According to r²SCAN, trigonal Br1 Fe1 Na1 O6 [P312] (remark: without LO-TO splitting) has a highest-frequency Γ mode without LO–TO splitting of 732 cm⁻¹. According to DD-RSH-CAM, monoclinic Lu4 N2 O3 [C2/m] has a calculated minimum vertical band gap of 4.050 eV. According to PBEsol+DMFT, tetragonal Co2 Pd1 Pt1 [P4/mmm] has a maximum PM-phase persistent d-shell moment of 1.724 μB and a largest instantaneous d-shell magnetic moment of 1.940 μB. According to PBEsol, monoclinic Al8 P5 Sb3 [Pm] (on the lattice of Ga8P5Sb3) has a lowest ω_opt(Γ) (< 0 if imaginary) of 26.83 cm⁻¹. According to HSE06, BaPdBiO6 [P312] has a lowest ω_opt(Γ) (< 0 if imaginary) of -676.0 cm⁻¹. According to PET-OMat-S (machine-learned potential), monoclinic C3 Ge5 [Cm] (-1% biaxial strain in the (001) plane) has a lowest ω_opt(Γ) (< 0 if imaginary) of 79.78 cm⁻¹. At the rVV10 level, trigonal I2 Sn1 [P3m1] shows a calculated minimum vertical band gap of 1.555 eV. Measurements on I2 Sn1 (layered 2H-PbI2 type (1T) monolayer, P-3m1) find a band gap of 2.94 eV (monolayer, film, scanning tunnelling spectroscopy). According to LAK, tetragonal Mo5 Nb2 W1 [I4/mmm] has a density of electronic states g(E) within roughly 0.4 eV on either side of the Fermi level of 0.467 states/eV per atom. At the PBEsol level, PbZnCd2Se2Te2 [Cm] shows a hole effective mass mh* harmonically averaged over directions of 0.435 m_0, a G_VRH of 12.90 GPa, a polycrystalline Young's modulus (Hill) of 34.64 GPa, an ω_max(Γ) of the simulation cell of 207.9 cm⁻¹, a ΔH_mix relative to PbCd3Se2Te2 (Cm) and PbZn3Se2Te2 (Cm) of -8.524 meV/atom and a VRH Poisson's ratio of 0.343. At the LDA level, trigonal Ba1 Ca1 Cu2 P2 [P-3m1] shows an average volume per atom of 19.5 A^3/atom. According to HSE06, Ag2SrCdCl6 [R3] has an average volume per atom of 26.6 A^3/atom. According to PBEsol, Ti2PtN [R-3m] has a formation energy per atom of -1.39 eV per atom.